Calculations on the (110) KTiPSe5 surface in C2/m, monoclinic (13.5 Å thick film) with HISS yield a calculated smallest direct gap of 2.265 eV.
Calculations on the (100) ordered Cd0.8Zn0.2Te surface in I-4, tetragonal (15.2 Å thick film) with N12-SX yield a calculated smallest direct gap of 1.722 eV. When bulk Cd0.8Zn0.2Te (alloy, F-43m) is measured, the band gap is 1.57 eV (300 K, optical transmission cut-on).
Calculations on a sheet of Hf2SnSe6 in P-31m (1 layer) with DFT (LDA) (remark: doubtful: the gap is so narrow that the bands may be crossed or inverted) yield a calculated smallest direct gap of 0.545 eV.
With hybrid DFT (HSE06), we obtain for the (100) Pb4SnSe5 surface in Immm, orthorhombic (4.3 Å thick film) a calculated smallest direct gap of 2.005 eV.
Calculations on the (11-20) NaGaSi surface in P6_3/mmc, hexagonal (6.1 Å thick film) with HISS (remark: doubtful: the gap is so narrow that the bands may be crossed or inverted) yield a calculated smallest direct gap of 0.405 eV.
With hybrid DFT (HSE06), we obtain for the (010) Ba3NF3 surface in P2_1/m, monoclinic (8.0 Å thick film) a calculated smallest direct gap of 1.575 eV.
With hybrid DFT (HSE06), we obtain for the (010) ordered Cd0.75Hg0.25S0.75Se0.25 surface in Cm, monoclinic (6.3 Å thick film) a calculated smallest direct gap of 2.595 eV.
Calculations on the (11-20) LiAuC2 surface in P-6m2, hexagonal (9.4 Å thick film) with hybrid DFT (HSE06) yield a calculated smallest direct gap of 2.267 eV.
Calculations on the (010) surface of TlTaSe3 in Pnma (5.4 Å film) with hybrid DFT (HSE06) yield a calculated smallest direct gap of 1.761 eV.
With N12-SX, we obtain for BaCuSF in P4/nmm, tetragonal a calculated smallest direct gap of 2.800 eV. Experimentally, BaCuSF (P4/nmm) has a band gap of 3.2 eV (298 K, bulk sample, undoped).
With DFT (LDA), we obtain for the (010) ordered In0.6Ga0.4As0.8Sb0.2 surface in Cm, monoclinic (6.4 Å thick film) a calculated smallest direct gap of 0.758 eV.
Calculations on IrBiSb in P2_1/c, monoclinic with hybrid DFT (HSE06) yield a calculated smallest direct gap of 0.604 eV.